Simulation summary

compound; symmetry; case; theory; remark; result; observed
AgAuAl2O4; P-6m2; -; PBEsol+D3; -; lowest optical phonon at the zone centre (negative if imaginary) 27.71 cm⁻¹; -
BaHBrCl; Pm; +1% biaxial strain in the (001) plane, other dimensions held; sX-LDA; -; calculated band gap 5.66 eV; -
Ni4N; Pm-3m, No. 221; -; SevenNet-l3i5 (machine-learned potential); -; lowest optical phonon at the zone centre (negative if imaginary) -82.53 cm⁻¹; -
stannite-type Cu2HgSnSe4; -; -; PET-OMat-S (machine-learned potential); -; volume 25.5 Å³/atom; volume = 24.25 Å³/atom (diffraction)
MnAl2S2Se2; P1; -; TASK; -; largest spin moment on one atom 4.468 μB; -
B11 TiAg; -; +2.4% [110] uniaxial strain, lateral dimensions fixed; HISS; without LO-TO splitting; highest zone-center phonon 319 cm-1; -
In2Al4P5As; P3m1, No. 156; -; DFT-HSE06; -; calculated band gap 1.96 eV; -
Ba2LaRuO6; P-1, No. 2; -; DFT-r2SCAN; "not the ground state; without LO-TO splitting"; highest zone-center phonon 740 cm-1; -
AuAs; Imma, No. 74; at the lattice parameters of AuP; DFT-PBEsol; -; "mean distance to the nearest neighbour 2.310 Å; mean distance from the As site to its 4 nearest neighbours 2.330 Å"; -
LaNiBi; F-43m, No. 216; -; AM05; -; bulk modulus 79 GPa; -
Sr2Mg2Pt2Si3Ge; C2; -; DFT-PBEsol; -; formation energy -0.67 eV/atom; -
Ta8Ga; I4/mmm, No. 139; -; MS0; -; density of states within about 0.2 eV of the Fermi level 0.943 states/eV per atom; -